Q: What does r²SCAN give for Ni2Si3 (P63/mmc)?
A: The volume is 13 Å³/atom.

Task: estimate the r²SCAN result for ordered Hf₀.₅Ti₀.₅NiW (Imm2).
Answer: density of states within about 0.2 eV of the Fermi level 1.157 states/eV per atom

Task: estimate the PET-OMAD-S (machine-learned potential) result for Cd2Zn4S3Se3 (P3m1) (+1% biaxial strain in the (10-10) plane, other dimensions held) (remark: without LO-TO splitting).
Answer: top optical phonon 312 cm-1

Task: estimate the SOGGA result for IrPt₃ (I4/mmm).
Answer: resistivity times mean free path, ρλ (in the basal plane) 4.177 10⁻¹⁶ Ω m² and resistivity times mean free path, ρλ (along c) 5.302 10⁻¹⁶ Ω m²

Q: What does AM05 give for Mg₂ScPd₃ (P4/mmm) (-1.5% uniaxial deformation along [110])?
A: The density of states within about 0.2 eV of the Fermi level is 0.459 states/eV per atom and the uniaxial stress, positive in tension is -2.174 GPa.

Q: What does PBEsol give for ZrGe₂ (zirconium digermanide) (P6₂22)?
A: The density of states within about 0.2 eV of the Fermi level is 0.420 states/eV per atom.

Q: What does r2SCAN+D3(BJ) give for NaBrF₂ (P6₃/mmc)?
A: The volume is 18 Å³/atom.

Task: estimate the rev-vdW-DF2 result for Mg₃Ca (P6₃/mmc) (same cell size and shape as Mg₃Y).
Answer: density of states within about 0.2 eV of the Fermi level 0.544 states/eV per atom

Q: What does BEEF-vdW give for SrCaHg2Sn2 (P3m1)?
A: The energy of formation is -0.4 eV/atom.

Task: estimate the r2SCAN+D3(BJ) result for Ti₂Al (Cmcm) (same cell size and shape as V₂Al).
Answer: net moment 0.5 μB/atom

Task: estimate the PBEsol result for CaHg (Cmcm) (same cell size and shape as CaZn).
Answer: lowest optical phonon at the zone centre (negative if imaginary) 50.63 cm⁻¹

Task: estimate the mBJ result for wurtzite GaAs (P63mc).
Answer: calculated band gap 1.5 eV
As measured, GaAs (phase not stated) has a band gap of 1.42 eV (298 K, direct, high purity).

Task: estimate the HSE06 result for Ni₅Ge (P2/m) (remark: doubtful: the cells may be in different spin or electronic states, so their differences needn't come from the stated change).
Answer: volume 11 Å³/atom

Q: What does PET-OMAD-S (machine-learned potential) give for Zr₄AuGe (I422)?
A: The energy of formation is -0.6 eV/atom.

Q: What does optB88-vdW give for W₂IrAg (Pmmm)?
A: The volume is 16 Å³/atom.

Task: estimate the PET-MAD-S 1.6 (machine-learned potential) result for Y₆MoO₁₂ (R3̄) (+1.5% uniaxial deformation along [112̄0]).
Answer: energy relative to the unstrained cell 1.399 meV/atom and uniaxial stress, positive in tension 2.187 GPa

Task: estimate the BEEF-vdW result for Nb2Ag (I4/mcm) (remark: without LO-TO splitting).
Answer: top optical phonon 267 cm-1

Task: estimate the MACE-MPA-0 (machine-learned potential) result for CdS (R3m) (+2.25% biaxial strain in the (0001) plane, other dimensions held).
Answer: lowest optical phonon at the zone centre (negative if imaginary) 29.12 cm⁻¹

Task: estimate the MACE-MPA-0 (machine-learned potential) result for LaAuO2 (R-3m) (+1% biaxial strain in the (0001) plane).
Answer: lowest optical phonon at the zone centre (negative if imaginary) 75.61 cm⁻¹

Q: What does PET-MAD-S 1.6 (machine-learned potential) give for In5N2PSbAs (Cm) (remark: without LO-TO splitting)?
A: The top optical phonon is 486 cm-1.

Task: estimate the HSE06+D3(BJ) result for As₂Se₃ (arsenic selenide) (C2/m).
Answer: volume 22 Å³/atom
Experimentally, As2Se3 (C2/m) has a volume of 23.13 Å³/atom (diffraction).

Q: What does optB88-vdW give for CsIrS2 (P63/mmc)?
A: The volume is 23 Å³/atom.

Q: What does r²SCAN give for Ca₃Zn (Pm3̄m) (remark: doubtful)?
A: The mean Fermi velocity is 2.984 10⁵ m/s.

Task: estimate the MGGAC result for ordered Sn₀.₅Ge₀.₅O₂ (P2₁2₁2).
Answer: calculated band gap 2.7 eV

Task: estimate the HSE06+BSE result for HfSiGe2O8 (Cmmm).
Answer: refractive index at 589 nm with excitons 2.002

Q: What does vdW-DF3-opt1 give for InN (indium nitride) (sheared by +3% between the [11̄00] and [0001] axes)?
A: The lowest optical phonon at the zone centre (negative if imaginary) is 82.53 cm⁻¹.

Task: estimate the LDA result for ScGaN2 (Pmc21).
Answer: energy of formation -1.5 eV/atom

Q: What does SG4 give for VNi₂Al₃ (P4/mmm)?
A: The calculated band gap is 0.0 eV.

Q: What does r²SCAN give for LiTaIrAl (F4̄3m) ((001) biaxial strain, ε∥ = +4.5%, ε⊥ = 0)?
A: The mean distance to the nearest neighbour is 2.734 Å, the shortest distance from Al to its first shell of neighbours is 2.734 Å and the longest distance from Al to its first shell of neighbours is 2.734 Å.

Task: estimate the M08-HX result for BeCd3Se4 (P-43m).
Answer: calculated band gap 4.3 eV

Q: What does HSE06 give for ordered SnSe₀.₅Te₀.₅ (R3̄m)?
A: The volume is 30 Å³/atom.

Q: What does HSE12+SOC give for Sr2ZrAlO6 (Fm-3m)?
A: The density of states within about 0.2 eV of the Fermi level is 0.341 states/eV per atom.